Calculated properties

ScO(OH) (Cmc21) by DFT (r2SCAN) -> ρ_calc 3.04 g/cm3, decomposition energy (negative if stable) 8 meV atom⁻¹, E_coh 5.82 eV/atom; vs experimental value: ScO(OH) (orthorhombic, Cmcm): density = 3020 kg/m³
Sb2TeSe2 (Cm) by rev-vdW-DF2 -> net magnetic moment μ 0.00 μB per atom
ordered Mg0.5Zn0.5Se (#122) by r2SCAN+rVV10 -> net magnetic moment μ 0.00 μB per atom
SnSrS2 (#6) by DFT (r2SCAN) -> electron effective mass for density of states calculations 0.22 m₀, electron effective mass in the lightest direction 0.08 m₀, effective electron mass mn* in the direction of largest mass 0.79 m₀, splitting between the lowest and next conduction bands at the conduction band minimum 0.68 eV, DOS effective mass md* for holes 0.10 m₀, smallest principal effective mass of holes 0.07 m₀
RhI2Cl (#36) by hybrid DFT (HSE06) -> calculated energy band gap 1.89 eV
wurtzite NH4F by the Bethe-Salpeter equation for an X-ray absorption spectrum (on r2SCAN's bands) -> X-ray absorption cross section at the first maximum of the nitrogen K edge from the Bethe–Salpeter equation 5.644 Mb
In5LiNa (#123) by DFT (r2SCAN) -> rigidity modulus 15 GPa, tensile modulus 39 GPa
MgSn2Br4Cl2 (C2/m) by r2SCAN+rVV10 -> net magnetic moment μ 0.00 μB per atom
Pd2OCl2 (I41/amd) by DFT (r2SCAN) -> electron effective mass m* 1.75 m₀
TaKTe2 (#160) by r2SCAN+rVV10 -> net magnetic moment μ 0.00 μB per atom
Ti2COF (#156) by r2SCAN+rVV10 -> width of the hyperbolic energy window 0.79 eV, metric chroma (C*) 5, lightness L* 66, red–green coordinate a* 0.00, b* component in CIE L*a*b* color space 5, lowest plasma energy ħω_p over all polarisations 0.74 eV
MoK2O3S (#12) by r2SCAN+rVV10 -> minimum optical phonon frequency at q = 0 61 cm^-1, highest phonon frequency at Γ with the non-analytical term correction 924 cm^-1
SbTeCl9 (#173) by r2SCAN+D4 -> atomic volume 29.2 Å³/atom
InMgCa (#189) by DFT-PBEsol -> atomic volume 26.1 Å³/atom
Bi3TeI (#160) by r2SCAN+rVV10 -> calculated minimum direct energy gap 0.06 eV
CaTaN2 (P63/mmc) by DFT (r2SCAN) -> ΔHf -1.42 eV/atom; vs experimental value: CaTaN2 (R-3m): formation enthalpy = -643.7 kJ/mol (powder, high-temperature oxide melt drop solution calorimetry)